Calculated properties

PBEsol run on CoGePdSi [No. 4], (0 0 1)-oriented surface, slab thickness = 4.7 Å finished: work function φ = 4.72 eV
PBE run on GaN finished: mean atomic volume = 11.8 Å³/atom; vs experiment: volume 11.52 Å³/atom (diffraction)
WC run on fluorite-type H2Ti, W_Ti, on 1 of 16 sublattice sites finished: D(E) averaged from about 0.4 eV below to about 0.4 eV above E_F = 0.454 states/eV per atom
PBE run on BCMo4P2 [No. 164], Cl_P, on 1 of 8 sublattice sites finished: cell parameter a = 3.232 Å, lattice parameter c = 11.51 Å, mean distance between the dopant and its 6 nearest neighbours = 2.742 Å, relative change in volume per atom = 1.484 %
TPSS run on MoO4W, 2D sheet finished: electron affinity (EA) = 5.39 eV
PBEsol run on MgO [Fm-3m], Bi substituting for Mg, 12.5% Bi (remark: doubtful) finished: total magnetic moment per cell = 0.376 μ_B, largest local spin magnetic moment μ_spin = 0.091 μ_B
PBE+D3(BJ) run on MoS2Se2Ta [No. 156], neutral V_S (next to 3 Ta), periodic cell with 24 atoms finished: average outward displacement of the defect's nearest neighbors = -0.087 Å, maximum change in position of a host atom = 0.106 Å
PBE+D3(BJ) run on RbO3Cl [R3m], (11-20) surface, 12.1 Å film finished: electron affinity (EA) = 1.12 eV
PBE run on Cd3ZnS2Se2 [P1], neutral Cd vacancy (next to 2 S and 2 Se), 32-atom cell, from the pure elements finished: formation enthalpy = 3.48 eV
HSE06 run on Al5As3PSb [No. 44], (0 1 0)-oriented surface, slab thickness = 4.1 Å finished: calculated direct band gap = 2.153 eV
r2SCAN run on As2O6Pb [No. 162] finished: shear modulus (VRH average) = 62.66 GPa, Hill-averaged Young's modulus = 162.2 GPa, elastic constant C11 = 291.9 GPa, elastic constant C12 = 117.8 GPa, elastic constant C13 = 69.00 GPa, elastic constant C33 = 159.4 GPa
optB88-vdW run on MoSeTe [No. 160], 2D sheet, 2L (remark: doubtful) finished: ionization potential (IP) = 4.38 eV
PBEsol run on MgZnSe2 [R3m] finished: calculated direct band gap = 1.563 eV
PBEsol run on Fe2MnNi [No. 123], (1 1 0)-oriented surface, slab thickness = 3.4 Å finished: net magnetization = 2.30 μB per atom
PBEsol run on CNb3P2 [No. 155], As_P, on 1 of 8 sublattice sites (remark: doubtful) finished: D(E) averaged from about 0.4 eV below to about 0.4 eV above E_F = 0.605 states/eV per atom
LDA run on N2TaW [No. 44], neutral V_Ta, periodic cell with 32 atoms finished: D(E) averaged from about 0.4 eV below to about 0.4 eV above E_F = 0.234 states/eV per atom
PBE run on FeH8Mg2Sr [No. 164], (10-10)-oriented surface, slab thickness = 11.7 Å (remark: doubtful) finished: ionization potential (IP) = 4.03 eV
r2SCAN run on CHfOZr [No. 160], (11-20)-oriented surface, slab thickness = 4.9 Å finished: work function φ = 3.44 eV
PBE run on GeO4Zn3 [No. 160], (11-20)-oriented surface, slab thickness = 8.5 Å finished: mean NN distance = 1.912 Å, extent of the slab's atomic coordinates along the surface normal = 8.071 Å, minimum nearest-neighbour distance = 1.834 Å
PBEsol run on C54-Si2Ti, (0 1 0)-oriented surface, slab thickness = 10.2 Å finished: mean NN distance = 2.506 Å, extent of the slab's atomic coordinates along the surface normal = 9.263 Å, minimum nearest-neighbour distance = 2.482 Å
LDA run on Si2CGe [P3m1], neutral Si vacancy (4-fold site), 36-atom cell finished: D(E) averaged from about 0.4 eV below to about 0.4 eV above E_F = 0.163 states/eV per atom
PBEsol run on GaIn3S6 [No. 146], Hg_In (site 3 of 3), on 1 of 9 sublattice sites finished: substitution energy E_sub = 2.15 eV
r2SCAN+rVV10 run on SSeSn [No. 156], Bi_Sn (next to 6 S), on 1 of 8 sublattice sites (remark: doubtful: the moment doesn't fit the electron count, so bands are partly filled on this k-mesh) finished: total magnetic moment per cell = 0.555 μ_B, largest local spin magnetic moment μ_spin = 0.050 μ_B
r2SCAN run on Cl4K2Pd [No. 123] finished: cell parameter a = 7.077 Å, lattice parameter c = 4.084 Å; vs experiment: a = 7.05, c = 4.11 Å (H1_5 type)